Computed values

formula  space group  method  atomic volume [Å^3/atom]  observed
inverse spinel NiMn2O4  Imma  r2SCAN+U  10.6  NiMn2O4 (Fd-3m): volume 10.77 Å³/atom (diffraction)
PaTcSiH2  Cmcm  r2SCAN  11.8  -
LaAsS  I4/mmm  r2SCAN  23.8  -
C13H9N3O  Cc  r2SCAN+rVV10  9.8  -
Tl2LaCu3F12  P-1  r2SCAN+U  14.8  -
LaMgAu2Zn  I-4m2  r2SCAN  21.8  -
Y3Al4Ge2  P-62m  r2SCAN  20.3  -
C6H8Cl2N2O2Zn  Pc  r2SCAN+rVV10  11.4  volume 12.05 Å³/atom (296 K, diffraction)